C2H5N3NaO4PS (P-1): calculated and measured properties

Volume
- calculated, r2SCAN+rVV10: 11.1 Å³/atom
- lab: 12.25 Å³/atom (diffraction)